Calculated properties

With PBE0, we obtain for Ba31BrHO31 [P1, no. 1] a net spin moment of 0.00 Bohr magnetons per atom.
Calculations on Cu4GeNi [P4/nmm, no. 129] with DFT (r2SCAN) (remark: the magnetic order is undecided) yield a net spin moment of 0.00 Bohr magnetons per atom.
With r2SCAN+rVV10, we obtain for NaSbTe2 [Fd-3m, no. 227] a net spin moment of 0.00 Bohr magnetons per atom.
Calculations on vanadium monoxide (VO) [Pmmn, no. 59] with r2SCAN+U yield a net spin moment of 0.00 Bohr magnetons per atom.
Calculations on BaLaN6ReW [R3, no. 146] with DFT (r2SCAN) yield a net spin moment of 0.00 Bohr magnetons per atom.
Calculations on CuAlF6 [P21/c] with r2SCAN+rVV10 yield a net spin moment of 0.00 Bohr magnetons per atom.
Calculations on C2Hf4In3 [P6_3/mmc, no. 194] with DFT (r2SCAN) yield a net spin moment of 0.00 Bohr magnetons per atom.
Calculations on Cu2In2Sn [I4/mmm] with DFT (r2SCAN) yield a net spin moment of 0.00 Bohr magnetons per atom.
Calculations on Zr2CoAs2 [P-3m1] with DFT (r2SCAN) yield a net spin moment of 0.00 Bohr magnetons per atom.
With DFT (r2SCAN), we obtain for Cd3SnP2Se2 [P-4m2] a net spin moment of 0.00 Bohr magnetons per atom.
Calculations on SRO (SrRuO3) [C222_1, no. 20] with DFT (r2SCAN) yield a net spin moment of 0.00 Bohr magnetons per atom. When SrRuO3 (orthorhombic distorted perovskite (GdFeO3 type), Pnma) is measured, the saturation moment per atom is 0.28 μB (high-field magnetization).
With DFT (LDA), we obtain for SiSrZn [P6_3/mmc, no. 194] a net spin moment of 0.00 Bohr magnetons per atom.
Calculations on IrPt [C2/m, no. 12] with revTPSS yield a net spin moment of 0.00 Bohr magnetons per atom.
With DFT (r2SCAN), we obtain for HgCdSi2As4 [I-4] a net spin moment of 0.00 Bohr magnetons per atom.
With r2SCAN+rVV10, we obtain for ordered Ba0.8Ca0.2O [R-3m, no. 166] a net spin moment of 0.00 Bohr magnetons per atom.
With HSEsol, we obtain for BeAl2O4 [Fd-3m] a net spin moment of 0.00 Bohr magnetons per atom.